DFT results

According to DFT-LDA, PbSnSbF in Amm2, #38 has a ΔEf of -0.61 eV atom⁻¹.
According to DFT-LDA, WC-type NbN in P-6m2, #187 (remark: without LO-TO splitting) has a highest Γ-point phonon frequency of 560 cm-1.
At the DFT (PBEsol) level, GeZrO3 in Amm2 (on the lattice of GeSnO3) shows a directionally averaged hole effective mass (harmonic mean) of 0.743 m0.
According to MACE-MPA-0 (machine-learned potential), Mo7CrN8 in Pmm2 has a ΔEf of -0.41 eV atom⁻¹.
At the DFT (PBEsol) level, Sr2BiTaO6 in P4/mmm shows a density of states within about 0.2 eV of the Fermi energy of 0.108 states/eV per atom.
At the DFT (PBEsol) level, Co4Pd3Ni in Amm2, #38 (-1% (001) biaxial strain) shows a unit-cell parameter a of 2.582 Å, a length of lattice vector b of 14.20 Å, a unit cell dimension c of 5.233 Å, a density of 10.62 g/cm3, an avg. NN distance rNN of 2.482 Å and a shortest Pd–X distance (X in the first shell) of 2.455 Å.
According to DFT-LDA, Tl2FBr in P4/mmm has a directionally averaged hole effective mass (harmonic mean) of 0.241 m0, a modulus of rigidity (Hill average) of 9.43 GPa, a Hill-averaged Young's modulus of 25.99 GPa, a C11 of 49.32 GPa and a C12 of 42.44 GPa.
According to MACE-MPA-0 (machine-learned potential), GeSiCSn in P3m1, #156 (-1% (0001) biaxial strain) has a mean atomic volume of 18.5 Å³/atom.
According to DFT (PBE), PtNiSi2 in Pmn21, #31 (-1.2% (010) biaxial strain) has a density of states within about 0.2 eV of the Fermi energy of 0.285 states/eV per atom, a total energy per atom referenced to zero strain of 3.465 meV atom⁻¹ and an average in-plane stress (tensile positive) of -3.199 GPa.
At the SCAN level, NaAuH2O2 in Pm, #6 (8 GPa) shows a density of states within about 0.2 eV of the Fermi energy of 0.095 states/eV per atom.
At the PBE+D3(BJ) level, WSTe in P-6m2, #187 (+1.2% (0001) biaxial strain) shows a unit-cell parameter a of 3.351 Å, a unit cell dimension c of 12.91 Å, a density of 9.085 g/cm3, an avg. NN distance rNN of 2.580 Å, a shortest Te–X distance (X in the first shell) of 2.705 Å and a distance from Te to its farthest first-shell neighbor of 2.705 Å.
At the DFT (PBE) level, Hg4Zn4S7Se in P3m1, #156 shows a mean atomic volume of 23.8 Å³/atom.
According to DFT (PBE), InGaAlN3 in Cm, #8 has a unit-cell parameter a of 12.11 Å, a length of lattice vector b of 3.294 Å, a unit cell dimension c of 7.913 Å, a density of 5.525 g/cm3, an avg. NN distance rNN of 1.970 Å and a lattice parameter β (conventional cell) of 105.0 degrees.
At the DFT-LDA level, ordered Mg0.4Zn0.6O in Imm2, #44 shows an electron band mass of 0.25 m0.
At the r2SCAN meta-GGA level, BaSrHf2O6 in P4/mmm, #123 (+2% [110] uniaxial strain) shows an average strain perpendicular to the loading direction of -0.489 %.
Experiment gives unstrained AlP (F-43m) a smallest direct gap of 3.62 eV (experimental value from Madelung's handbook). According to PBE+D3, B3 AlP (under +1.5% shear between [110] and [001]) has a computed direct band gap of 3.149 eV.
According to r2SCAN meta-GGA, an atomically thin sheet of InTe has a computed Eg of 1.52 eV.
According to SevenNet-l3i5 (machine-learned potential), Mn2Fe2PdNi11 in Amm2 has a modulus of rigidity (Hill average) of 68.68 GPa and a Hill-averaged Young's modulus of 181.0 GPa.
According to PET-OMat-S (machine-learned potential), Ca2MgZnN2I2 in Cmm2, #35 has a ΔEf of -0.77 eV atom⁻¹.
According to GFN1-xTB (tight binding), SnSi4C5 in P3m1 has a lowest zone-center optical phonon frequency (negative if imaginary) of 88.58 cm-1.
At the r2SCAN meta-GGA level, GaAl2As3 in P3m1, #156 shows a lowest zone-center optical phonon frequency (negative if imaginary) of 64.07 cm-1.
At the DFT (PBE) level, GeSi3 in C2/m (+1.5% uniaxial strain along [100]) shows a distance from Ge to its farthest first-shell neighbor of 2.453 Å and an average strain perpendicular to the loading direction of -0.251 %.
According to DFT (PBE), HfGeSi2O8 in I-4m2, #119 (-1.6% (001) biaxial strain) has a computed Eg of 1.44 eV.
At the HSE06 hybrid DFT level, TiS2 in Pca21, #29 shows a computed direct band gap of 1.296 eV.